First-principles data

ZrAg in R3̄m / rev-vdW-DF2 (remark: doubtful: it includes the strain energy of another functional's geometry) / formation energy: 0.07 eV/atom
LiGa₂As₂ in Cmmm / DFT (PBE) (remark: doubtful: it includes the strain energy of another functional's geometry) / formation energy: 0.03 eV/atom
CaPrMnO4 in Aem2 / PBE+U / volume: 13.2 Å³/atom
Cs₄ZnCl₆ in Im3̄m / DFT (PBE) / formation energy: -1.74 eV/atom
Ni₃In₅Al in P3m1 / MACE-MPA-0 (machine-learned potential) / volume: 19.5 Å³/atom
Cd₂MgPb in P6₃/mmc / MACE-MPA-0 (machine-learned potential) (remark: doubtful: it relaxed to a cell whose proportions differ from the given one's by over 8%) / volume: 28.1 Å³/atom
TiSiC₂ in P3m1, using the ZrSiC₂ cell parameters / HSE06 hybrid DFT / calculated smallest direct gap: 2.195 eV
LiIrAl₂ in Fm3̄m / r2SCAN meta-GGA / volume: 13.6 Å³/atom; vs observed: volume = 13.54 Å³/atom (diffraction)
W₃MoO₁₂ in I4mm, ε = -2.4% along [110], all other strain components zero / PET-OMAD-S (machine-learned potential) / energy relative to the unstrained cell: 8.038 meV/atom / uniaxial stress, positive in tension: -7.742 GPa
KCuBrI in R3m, at p = 1.5 GPa / DFT (PBE) / mean electron effective mass: 0.24 m_e
AuCuSn₂ in Pmma / DFT-LDA / volume: 20.2 Å³/atom
δ-AuSn, +4.5% shear deformation between [0001] and [112̄0] / DFT (PBE) (remark: doubtful: the differences between the cells may be largely numerical noise or rounding) / lowest optical phonon at the zone centre (negative if imaginary): 53.67 cm⁻¹
La2TiFeO6 in R-3, +1% biaxial strain in the (0001) plane / SevenNet-l3i5 (machine-learned potential) / volume: 12.8 Å³/atom
Au in Fm-3m / r2SCAN+rVV10 / density of states within about 0.2 eV of the Fermi level: 0.270 states/eV per atom / mean Fermi velocity: 14.18 10⁵ m/s / shear modulus (Hill average): 20.69 GPa / Young's modulus (Hill average): 59.59 GPa / elastic constant C11: 181.6 GPa / elastic constant C12: 157.9 GPa; vs observed: shear modulus = 27 GPa (fcc), Young's modulus = 78.5 GPa (300 K), C11 = 192.9 GPa (fcc, single crystal, 298 K, adiabatic), C12 = 161 GPa
CaAl₂HfO₆ in Imm2 / GW (G₀W₀@PBEsol) / calculated smallest direct gap: 6.332 eV
RuCo₂Si₆ in P3̄m1 / r2SCAN meta-GGA / volume: 13.3 Å³/atom
CsRbTiCl6 in F-43m / SevenNet-l3i5 (machine-learned potential) / lowest optical phonon at the zone centre (negative if imaginary): 31.82 cm⁻¹
tantalum(V) oxide in Pmmn, -1% biaxial strain parallel to (001) / HSE06@PBE / calculated band gap: 4.21 eV; vs observed: unstrained Ta2O5 (phase not stated): band gap = 4.0 eV
Ru₃Co₃Ni in R3m / DFT (PBEsol) / density of states within about 0.2 eV of the Fermi level: 1.430 states/eV per atom / spin polarisation near the Fermi level: -23.01 % / largest spin moment on one atom: 1.432 μB
Ruddlesden–Popper SRO327 in I4/mmm / DFT (PBEsol) / density of states within about 0.4 eV of the Fermi level: 0.484 states/eV per atom / spin polarisation near the Fermi level: -14.35 % / largest spin moment on one atom: 1.134 μB
Li₂GaAlGe₂ in R3m / DFT (PBE) / bulk modulus: 53 GPa
PbZnTe₂ in R3̄m, at p = 4 GPa / SCAN / calculated band gap: 0.00 eV
Ta2TiMoC2 in P3m1 / PET-OMAD-S (machine-learned potential) / bulk modulus: 216 GPa
Ga₂CuIn in P4/mmm / TPSS (remark: doubtful: it includes the strain energy of another functional's geometry) / formation energy: 0.10 eV/atom